DFT results

compound	symmetry	case	experiment	functional	volume [Å³/atom]
orthorhombic GeSi2N4	Imma	uniaxially strained by -1.2% along [100]	-	CHGNet 0.3.0 (machine-learned potential)	9.0
rhombohedral Li4Tl2CSe	R-3m	-	-	DFT-PBE	19.2
orthorhombic CrMnO4	Cmmm	at 15 GPa	CrMnO4 (Cmcm) at ambient pressure: volume 12.84 Å³/atom (298 K, diffraction)	DFT-PBEsol	8.7
Fe3Si	Fm-3m	-	volume 11.34 Å³/atom (diffraction)	AM05	10.5
trigonal HfZrCN	P3m1	-	-	optB88-vdW	12.3
InCrO3	R3c	+2% biaxial strain in the (11-20) plane	-	PET-OMat-S (machine-learned potential)	11.8
Sc5YN6	C2/m	-	-	DFT-PBE	12.1
L12 PtNi3	-	-	-	CHGNet 0.3.0 (machine-learned potential)	12.1